Calculated properties

crystal & space group & system & method & remark & static dielectric constant & lab value \\
\hline
monoclinic NaLiMgCl₄ & P2/m & - & PBEsol & - & 6.4 & - \\
tetragonal HfTiN₂O & I4mm & -0.8% (110) biaxial strain & PBEsol & doubtful & 24.1 & - \\
monoclinic InSeS & P2₁/c & - & PBEsol & - & 14.0 & - \\
tetragonal Li₂LaGaO₄ & I4̄2m & at the lattice parameters of Li₂LaAlO₄ & r2SCAN+D3(BJ)-ATM & - & 12.5 & - \\
tetragonal Sr₂GeO₄ & I4/mmm & -1% (001) biaxial strain & r²SCAN & - & 14.3 & - \\
orthorhombic YSO & Cmce & - & PBEsol & - & 14.9 & - \\
trigonal Th₂NAsO & P3m1 & +1.5% (0001) biaxial strain & r²SCAN & - & 26.1 & - \\
CdZn4Te5 & R3m & - & PBEsol & doubtful & 11.5 & - \\
triclinic Ag₄Ta₂AsPO₁₂ & P1 & - & PBEsol & - & 14.1 & - \\
tetragonal RbAlSe₂ & I4/mcm & - & PBEsol & - & 7.8 & - \\
orthorhombic InSe & Pnnm & - & PBEsol & doubtful: it relaxed to a cell whose proportions differ from the given one's by over 8% & 24.7 & InSe (phase not stated): static permittivity 10.6 \\
trigonal ordered KSe₀.₂₅S₀.₇₅ & P3m1 & - & PBEsol & - & 7.0 & - \\
Sr2Ag2AsPO8 & Amm2 & - & PBEsol & - & 10.5 & - \\
rhombohedral ordered In₀.₇₅Al₀.₂₅P₀.₇₅As₀.₂₅ & R3m & - & r²SCAN & - & 12.2 & - \\
orthorhombic Zn₆SeTe₅ & Pmm2 & - & PBEsol & doubtful & 11.5 & - \\
tetragonal ordered LiMg₀.₅Cd₀.₅Sb & P4̄m2 & - & PBEsol & doubtful & 17.4 & - \\
rhombohedral ordered Cd₀.₂₅Zn₀.₇₅S & R3m & at p = 3 GPa & PBEsol & - & 8.8 & - \\
rhombohedral RbBe₂BO₃F₂ & R32 & - & r²SCAN & - & 4.8 & - \\
tetragonal LiZn₂ScO₄ & I4̄2m & - & r2SCAN+D3(BJ) & - & 7.9 & - \\
hexagonal LaAlCO & P6₃mc & - & PBEsol & - & 21.8 & - \\
ilmenite-type MgGeO3 & R-3 & -3% uniaxial strain along [0001], other dimensions held & r2SCAN+D3(BJ) & - & 9.5 & unstrained MgGeO3 (Pbca): static permittivity 6.8 (polycrystal, microwave dielectric measurement) \\
trigonal SrCaNBr & P3̄m1 & at the lattice parameters of SrCaNI & PBEsol & - & 19.9 & - \\
monoclinic Rb₂ThPbSeS₃ & Pm & - & r²SCAN & - & 18.5 & - \\
orthorhombic Y₂InSbO₇ & Ama2 & at the lattice parameters of Y₂InBiO₇ & r²SCAN & - & 20.0 & - \\